DFT results

- FeIr3Ga2 [P4/mmm]: SevenNet-0 (machine-learned potential) ΔEf -0.3 eV/atom
- CO2-III [Cmce], at 2 GPa: r2SCAN+D3(BJ) softest optical mode frequency at q = 0 (negative if unstable) 80.86 cm-1
- r-boron nitride [R3m], pressurized to 3 GPa: BEEF-vdW cell volume per atom 9 Å^3/atom; vs observed: BN (F-43m) at ambient pressure: volume 5.91 Å³/atom (diffraction)
- Si2SSe3 [C2/m], C2/m-type order, 50% pairs of dissimilar atoms: PET-MAD-S 1.6+D3(BJ) (machine-learned potential) cell volume per atom 27 Å^3/atom
- Mn4AuAl5 [P4/mmm]: PET-OMat-S (machine-learned potential) softest optical mode frequency at q = 0 (negative if unstable) 41.41 cm-1
- FeCoAl [P6_3/mmc]: WC density of states N(E) averaged over approximately EF ± 0.2 eV 0.901 states/eV per atom, spin polarization near EF -37.74 %, maximum local spin moment 2.155 μ_B
- KLiNb2O6 [Amm2]: r²SCAN directional harmonic mean hole mass ⟨1/mh*⟩⁻¹ 1.578 m0
- TaW6Al [P4/mmm]: MACE-MPA-0 (machine-learned potential) cell volume per atom 16 Å^3/atom
- NbMnPd6 [P4/mmm]: MACE-MPA-0 (machine-learned potential) cell volume per atom 16 Å^3/atom
- Pt2PdFe3 [P3m1]: r²SCAN density of states N(E) averaged over approximately EF ± 0.2 eV 0.759 states/eV per atom, spin polarization near EF -57.51 %, Hill-averaged shear modulus GH 47.60 GPa, VRH-averaged elastic modulus E 132.4 GPa, C11 303.7 GPa, C12 168.8 GPa
- RbCN [R3m], on the lattice of KCN: HSE06+BSE lowest direct exciton binding energy 2.564 eV, energy of the lowest optically active exciton 4.796 eV, refractive index at 589 nm including excitonic effects 1.683
- C13H16Ru [P-1], pressurized to 6 GPa: DD-RSH-CAM calculated minimum direct band gap 5.361 eV
- PtCo3Al4 [P4/mmm]: WC cell volume per atom 12 Å^3/atom
- C2H10N2S5 [P2_12_12]: HSE06+D3(BJ) electron band mass 1.22 m0
- HfWTi2Si4 [Pmm2]: HISS K0 172 GPa
- HfMgTi2Bi2 [I4mm]: HSE calculated band-gap energy 0.0 eV